Calculated properties

Within DFT (PBEsol), Nb2GaC (R-3m) is found to have a V/N of 14.3 Å^3/atom.
Within mBJ, PbNa2GeO4 (I222) is found to have a calculated band gap of 4.09 eV.
Within DFT (PBEsol), Mn2GeSe4 (I-42m) is found to have a lowest zone-centre optic mode frequency (negative when imaginary) of 46.84 cm^-1.
Within r2SCAN meta-GGA, RbCeS2 (R-3m) (+6.75% shear strain between [11-20] and [0001]) is found to have a maximum local spin moment of 0.990 Bohr magnetons, a strain energy per atom of 10.01 meV/atom and a tangential stress of 1.572 GPa.
Within r2SCAN meta-GGA, Li4CdN2 (C2/m) (+1.2% biaxial strain in the (0001) plane) is found to have an energy at which optical absorption first reaches 10 per micrometre of 2.252 eV, a reflectivity R(λ = 589 nm) of 28.12 %, an index of refraction at 589 nm of 3.237, an index of refraction at 193 nm of 1.420 and an extinction coefficient at 193 nm of 1.107.
Within DFT (PBEsol), WIr4 (I4/m) (same cell size and shape as WAu4) is found to have a density of states within about 0.2 eV of the Fermi energy of 1.006 states/eV per atom.
Pb2OSe (P4/nmm) was studied in HSE06 hybrid DFT, where its V/N equals 25.0 Å^3/atom.
Within DFT (PBEsol), MnFe5Pt6 (Cmmm) (remark: not the ground state) is found to have a density of 15.40 g/cm^3, an avg. NN distance rNN of 2.631 angstrom, a cell parameter a of 3.820 angstrom, a lattice parameter b of 11.44 angstrom, a unit-cell parameter c of 7.424 angstrom and a mean distance d_avg of the 12 nearest atoms from the Pt site of 2.675 angstrom.
orthorhombic palladium monosilicide ([010] axis strained uniaxially by +0.75%) was studied in r2SCAN meta-GGA, where its V/N equals 14.8 Å^3/atom. As measured, unstrained PdSi (Pnma) has a volume of 14.51 Å³/atom (diffraction).
Within HSE06 hybrid DFT, AgCNSe (Pnnm) is found to have a calculated band gap of 3.11 eV.
RbPrO2 (R-3m) was studied in DFT (PBEsol), where its density of states within about 0.2 eV of the Fermi energy equals 1.456 states/eV per atom, its avg. Fermi velocity vF equals 0.622 10⁵ m/s, its spin polarization ratio near the Fermi energy equals 100 % and its maximum local spin moment equals 1.872 Bohr magnetons.
Cu2PbS3 (Cc) was studied in PET-OMAD-S (machine-learned potential), where its bulk modulus K equals 66 GPa.
ZrCuAl (Imma) (-3% uniaxial strain along [010]) was studied in DFT-LDA, where its density of states within about 0.2 eV of the Fermi energy equals 1.165 states/eV per atom.
tetraphosphorus nonasulfide (P21/c) ([100] axis strained uniaxially by -1%) was studied in HSE06+D3(BJ), where its calculated minimum direct band gap equals 3.472 eV and its hole effective mass (harmonic mean over directions) equals 1.153 m_e.
Within r2SCAN meta-GGA, Ca3BiClBr2 (P4/mmm) is found to have a V/N of 32.5 Å^3/atom.
Within r2SCAN+rVV10, C2N2Te3 (Pnma) (pressure: 2 GPa) is found to have a first-shell C bond distance (max.) of 1.164 angstrom and a volumetric change of -10.02 %.
C2N2O (Cmce) was studied in rVV10 (remark: doubtful: two programs disagree under rVV10), where its V/N equals 16.5 Å^3/atom.
Within r2SCAN meta-GGA, TiMoN (I41md) ([110] axis strained uniaxially by -1%) is found to have a density of states within about 0.2 eV of the Fermi energy of 0.697 states/eV per atom, a strain energy per atom of 1.104 meV/atom and a tension-positive uniaxial stress of -2.920 GPa.
Within r2SCAN meta-GGA, Sc4InN5 (I4/m) is found to have a me* of 0.52 m_e.
Within HSE06+D3(BJ), MgSbSe3 (R-3) is found to have a calculated minimum direct band gap of 2.043 eV.
Within LDA (VWN), RuCo6Ni (P4/mmm) is found to have a calculated band gap of 0.00 eV.
RuPt2AgCu4 (R-3m) was studied in BEEF-vdW (remark: doubtful: it includes the strain energy of another functional's geometry), where its ΔEf equals 0.10 eV per atom.
WRu (Pm-3m) (same cell size and shape as TiRu) was studied in HISS, where its density of states within about 0.2 eV of the Fermi energy equals 0.680 states/eV per atom, its spin polarization ratio near the Fermi energy equals 45.14 %, its elastic constant C11 equals 274.8 GPa, its elastic constant C12 equals 437.4 GPa, its elastic constant C44 equals 148.5 GPa and its maximum local spin moment equals 0.997 Bohr magnetons.
Within r2SCAN meta-GGA, Co2NiIrAl4 (Pmm2) (remark: doubtful; without LO-TO splitting) is found to have a highest Γ-point phonon frequency of 400 cm^-1.